Q: What does PBEsol give for CdVBiO6 [P-1, no. 2] (lattice fixed to that of CdTaVO6)?
A: The mean distance to the nearest neighbour is 1.872 Å and the mean distance from the Bi site to its 6 nearest neighbours is 2.106 Å.

Task: estimate the Stillinger-Weber (force field) result for Cd3SSeTe [P3m1, no. 156].
Answer: shear modulus (Hill average) 27.52 GPa, Young's modulus (Hill average) 69.77 GPa, elastic constant C11 86.00 GPa, elastic constant C12 31.09 GPa, elastic constant C13 30.03 GPa and elastic constant C33 96.76 GPa

Q: What does PBEsol give for GaAl3N4 [Pm, no. 6]?
A: The lattice constant a is 5.043 Å, the lattice constant b is 3.130 Å, the lattice constant c is 5.417 Å, the density is 4.014 g/cm³ and the mean distance to the nearest neighbour is 1.897 Å.

Q: What does LDA give for HfZrSe4 [P-3m1, no. 164] (+1.5% equibiaxial strain in (0001)) (remark: doubtful: the gap is so narrow that the bands may be crossed or inverted)?
A: The calculated band gap is 0.08 eV.

Experiment gives unstrained Sr2PbO4 (Pbam) a volume of 15.47 Å³/atom (diffraction).
Task: estimate the PBEsol result for Sr2PbO4 [Pbam, no. 55] (-0.75% [100] uniaxial strain).
Answer: volume 15.5 Å³ per atom

Task: estimate the PET-OMat-S (machine-learned potential) result for GaAl2N3 [Cm] (Cm order with 39% unlike pairs).
Answer: energy relative to the Cm order with 44% unlike pairs -0.378 meV/atom

Task: estimate the GFN1-xTB (tight binding) result for In5PAs4 [I-4m2, no. 119] (+3% equibiaxial strain in (001)).
Answer: volume 28.2 Å³ per atom

Q: What does r²SCAN give for LaGa3 [Pm-3m, no. 221]?
A: The volume is 22.0 Å³ per atom.

Task: estimate the PBEsol result for AlLuO3 [P-3m1].
Answer: electron effective mass 0.36 electron masses

Q: What does PW91 give for SrCaCu2O4 [I4/mmm, no. 139]?
A: The density of states within about 0.2 eV of the Fermi level is 0.191 states/eV per atom.

In the lab, BN (P63/mmc) shows a band gap of 5.9 eV (h-BN, approximate).
Task: estimate the GW (G0W0 from PBE) result for h-BN.
Answer: calculated band gap 5.16 eV

Q: What does PET-OMat-S (machine-learned potential) give for WTa7 [P2/m, no. 10]?
A: The formation energy is -0.01 eV per atom.

Experimentally, unstrained Tl (P63/mmc) has a volume of 28.04 Å³/atom (5 K, diffraction).
Q: What does PW91 give for Tl [P6_3/mmc, no. 194] (-1% equibiaxial strain in (0001)) (remark: doubtful: the k-mesh, or the interpolation on it, may be too coarse)?
A: The volume is 30.5 Å³ per atom.

Task: estimate the PW91 result for Cd7S6Se [R3m].
Answer: electron effective mass 0.11 electron masses

Q: What does r²SCAN give for WMoN2 [P-6m2, no. 187] (+5.4% shear deformation between [11-20] and [0001])?
A: The calculated band gap is 0.00 eV.

Task: estimate the PBEsol result for tetragonal PbTiO3 [P4mm, no. 99] (remark: doubtful: it relaxed to a cell whose proportions differ from the given one's by over 8%).
Answer: calculated band gap 1.63 eV